At the PET-OMat-S (machine-learned potential) level, RhNi3Ag4 (space group R3m, no. 160) (remark: without LO-TO splitting) shows a maximum zone-center phonon frequency (no LO-TO splitting) of 256 cm-1.
According to GGA-PBEsol, Co2O3 (space group Ia-3, no. 206) (in the Mn2O3 lattice) (remark: without LO-TO splitting) has a maximum zone-center phonon frequency (no LO-TO splitting) of 512 cm-1.
At the PET-OMat-S+D3(BJ) (machine-learned potential) level, C6H15N3O7 (space group P21) (remark: without LO-TO splitting) shows a maximum zone-center phonon frequency (no LO-TO splitting) of 3321 cm-1.
According to SevenNet-l3i5 (machine-learned potential), ordered HfRhSb0.75As0.25 (space group P-43m, no. 215) (remark: without LO-TO splitting) has a maximum zone-center phonon frequency (no LO-TO splitting) of 209 cm-1.
According to r²SCAN+D3(BJ), C8H8Fe2N8O4S2 (space group P-1, no. 2) (under 0.5 GPa) (remark: doubtful: a label or description may not fit the structure that was computed; without LO-TO splitting) has a maximum zone-center phonon frequency (no LO-TO splitting) of 3221 cm-1.
At the GGA-PBEsol level, Ta2PtNiCu2Al2 (space group P-4m2) (remark: without LO-TO splitting) shows a maximum zone-center phonon frequency (no LO-TO splitting) of 310 cm-1.
At the PET-OMat-S (machine-learned potential) level, LiMgLa2Co2Si4 (space group C222, no. 21) (remark: without LO-TO splitting) shows a maximum zone-center phonon frequency (no LO-TO splitting) of 491 cm-1.
According to MACE-MPA-0 (machine-learned potential), Sr4Hf3O10 (space group I4/mmm, no. 139) (remark: without LO-TO splitting) has a maximum zone-center phonon frequency (no LO-TO splitting) of 769 cm-1.
At the GGA-PBEsol level, fluorite AmO2 (ε_biax = +2.25% in the (001) plane, all other strains zero) (remark: without LO-TO splitting) shows a maximum zone-center phonon frequency (no LO-TO splitting) of 428 cm-1.
At the HSE06 level, BaCaPb (space group P4/nmm) (remark: without LO-TO splitting) shows a maximum zone-center phonon frequency (no LO-TO splitting) of 189 cm-1.
At the r²SCAN level, UFe2Si2 (space group I4/mmm, no. 139) (+2.25% (001) biaxial strain) (remark: doubtful; without LO-TO splitting) shows a maximum zone-center phonon frequency (no LO-TO splitting) of 402 cm-1.
At the GAM level, wurtzite ZnPo (remark: without LO-TO splitting) shows a maximum zone-center phonon frequency (no LO-TO splitting) of 138 cm-1.
At the EAM (force field) level, Ta3Co2Cu3 (space group P-62m, no. 189) (remark: without LO-TO splitting) shows a maximum zone-center phonon frequency (no LO-TO splitting) of 277 cm-1.
According to HSE06, Cs2US4 (space group I4/mmm) (remark: without LO-TO splitting) has a maximum zone-center phonon frequency (no LO-TO splitting) of 373 cm-1.
At the PET-MAD-S 1.6 (machine-learned potential) level, RbAu2PSe4 (space group I222, no. 23) (remark: without LO-TO splitting) shows a maximum zone-center phonon frequency (no LO-TO splitting) of 404 cm-1.
According to r²SCAN, ordered In0.5Ga0.5P (space group P3m1, no. 156) (remark: without LO-TO splitting) has a maximum zone-center phonon frequency (no LO-TO splitting) of 359 cm-1. As measured, In0.5Ga0.5P (alloy, F-43m) has a highest zone-centre phonon of 372 cm⁻¹ (infrared transmission).